DFT results

1. rhombohedral AgAsSe$_2$ in R$\bar{3}$m, on the r2SCAN structure: HSE06 calculated VBM–CBM gap 0.37 eV; vs observed: AgAsSe2 (rocksalt (B1), Fm-3m): band gap 0.9 eV
2. tetragonal P$_2$S$_8$Zn$_3$ in P$\bar{4}$n2: MS2 calculated VBM–CBM gap 2.93 eV; vs observed: band gap 3.12 eV (optical)
3. cubic O$_3$Y$_2$, on the r2SCAN structure: an optimally tuned hybrid with spin-orbit coupling calculated VBM–CBM gap 6.54 eV; vs observed: band gap 5.6 eV (cubic)
4. monoclinic Cl$_5$Ta in C2/m: B3LYP (remark: it relaxed far from the starting structure) calculated VBM–CBM gap 4.47 eV